r²SCAN predicts that In2Ni2Ca3 [Pbcm] has an average Ca Bader charge of 1.32 e, an average Ni Bader charge of -0.98 e and an average In Bader charge of -0.99 e.

r²SCAN predicts that Ti [Cmcm] has an elastic modulus c44 of 49.2 GPa, an elastic modulus c55 of 58.7 GPa and an elastic modulus c66 of 41.2 GPa.

HSE predicts that Cu8SiS6 [Pmn21] has a theoretical direct band gap of 1.99 eV and a bandgap calculated with spin–orbit coupling (SOC) of 1.97 eV. Experimentally, Cu8SiS6 (phase matching PDF 00-039-1198, Pmn21) has a band gap of 1.84 eV (film, photoluminescence).

r2SCAN+rVV10 predicts that C16H8Ag2F6N2O4 [C2/c] has a bulk modulus divided by modulus of rigidity of 3.00, a speed of longitudinal sound waves of 3.20 km/s, a speed of sound (transverse waves) of 1.54 km/s, an average sound velocity of 1.73 km/s, a Debye characteristic temperature of 233 K and an amorphous limit of the lattice thermal conductivity of 0.72 W m-1 K-1.